Simulation summary

PBEsol predicts that hexagonal C₂Hf₄SbTe [P6̄m2, hexagonal] (remark: without LO-TO splitting) has a highest optical phonon frequency at Γ of 565 cm-1. PBEsol gives CoAl4 [I4/mmm] (remark: without LO-TO splitting) a highest optical phonon frequency at Γ of 336 cm-1. PBEsol predicts that rhombohedral Cl₆GeNa₂Sn [R3, rhombohedral] (on the lattice of Na2SnGeBr6) (remark: without LO-TO splitting) has a highest optical phonon frequency at Γ of 287 cm-1. MACE-MPA-0 (machine-learned potential) gives rhombohedral CaHMgP [R3̄m, rhombohedral] (remark: without LO-TO splitting) a highest optical phonon frequency at Γ of 1097 cm-1. r2SCAN+D3(BJ)-ATM gives 10H-ZnS [P63mc] (remark: without LO-TO splitting) a highest optical phonon frequency at Γ of 346 cm-1. Measurements on ZnS (F-43m) find a highest zone-centre phonon of 277.5 cm⁻¹ (16 K, Raman scattering). r2SCAN gives triclinic Au₂CuGa₃Sn₃Zr₃ [P1̄, triclinic] (-2% biaxial strain in the (010) plane) (remark: without LO-TO splitting) a highest optical phonon frequency at Γ of 231 cm-1. PET-OMat-S (machine-learned potential) predicts that hexagonal Hf-Li-Zn compound HfLiZn [P6̄m2, hexagonal] (remark: without LO-TO splitting) has a highest optical phonon frequency at Γ of 413 cm-1. PET-OMAD-S (machine-learned potential) gives tetragonal Zr-Rh-Pd compound ZrRh₂Pd [P4/mmm, tetragonal] (remark: without LO-TO splitting) a highest optical phonon frequency at Γ of 215 cm-1. GFN1-xTB (tight binding) predicts that trigonal indium gallium nitride InGaN₂ [P3m1, trigonal] (-3% uniaxial strain along [0001]) (remark: without LO-TO splitting) has a highest optical phonon frequency at Γ of 483 cm-1. r2SCAN predicts that tetragonal Cr-Zn-Al compound CrZnAl₂ [I4̄m2, tetragonal] (on the lattice of WZnAl2) (remark: without LO-TO splitting) has a highest optical phonon frequency at Γ of 322 cm-1. r2SCAN predicts that h-MgO [P63/mmc] (remark: without LO-TO splitting) has a highest optical phonon frequency at Γ of 558 cm-1. In the lab, MgO (rocksalt, Fm-3m) shows a highest zone-centre phonon of 396 cm⁻¹ (single crystal, 300 K, infrared spectroscopic ellipsometry). PBEsol predicts that cubic Ti-Mo-Pt compound Ti₂MoPt [Fm3̄m, cubic] (on the lattice of Hf2MoPt) (remark: without LO-TO splitting) has a highest optical phonon frequency at Γ of 204 cm-1. HSE06 gives Na2Li2BaP2 [R-3m] (remark: without LO-TO splitting) a highest optical phonon frequency at Γ of 355 cm-1. PBEsol gives tetragonal cadmium magnesium sulfide Cd₃Mg₂S₅ [I4̄m2, tetragonal] (remark: without LO-TO splitting) a highest optical phonon frequency at Γ of 379 cm-1. MACE-MPA-0 (machine-learned potential) gives tetragonal zirconium copper germanide Zr₂CuGe [P4/mmm, tetragonal] (on the lattice of Ti2CuGe) (remark: without LO-TO splitting) a highest optical phonon frequency at Γ of 323 cm-1. r2SCAN predicts that tetragonal Y-Ru-In compound Y₃Ru₂In [P4/mmm, tetragonal] (+1% biaxial strain in the (110) plane) (remark: without LO-TO splitting) has a highest optical phonon frequency at Γ of 212 cm-1. HSE06 predicts that monoclinic Co-Pt-Ni compound CoPt₂Ni [P2/m, monoclinic] (+2.4% biaxial strain in the (001) plane, other dimensions held) (remark: without LO-TO splitting) has a highest optical phonon frequency at Γ of 219 cm-1. LDA gives Sr2CdSe2F2 [P-4m2] (remark: without LO-TO splitting) a highest optical phonon frequency at Γ of 324 cm-1. PET-OMat-S (machine-learned potential) predicts that monoclinic Ta-W compound Ta₂W [C2/m, monoclinic] (remark: without LO-TO splitting) has a highest optical phonon frequency at Γ of 172 cm-1. SevenNet-l3i5 (machine-learned potential) predicts that monoclinic magnesium vanadium sulfide MgV₂S₄ [C2/m, monoclinic] (remark: without LO-TO splitting) has a highest optical phonon frequency at Γ of 394 cm-1. optPBE-vdW predicts that rhombohedral ClHN₂Sr₄ [R3̄m, rhombohedral] (remark: without LO-TO splitting) has a highest optical phonon frequency at Γ of 766 cm-1. HSE06 predicts that BiSe2 [Ibam] (remark: without LO-TO splitting) has a highest optical phonon frequency at Γ of 162 cm-1. SevenNet-0 (machine-learned potential) gives PbCd2ZnSe4 [Pm] (+2.4% biaxial strain in the (001) plane) (remark: without LO-TO splitting) a highest optical phonon frequency at Γ of 178 cm-1. PBEsol gives Zr2Co2Ag [Immm] (+0.75% biaxial strain in the (001) plane) (remark: without LO-TO splitting) a highest optical phonon frequency at Γ of 278 cm-1.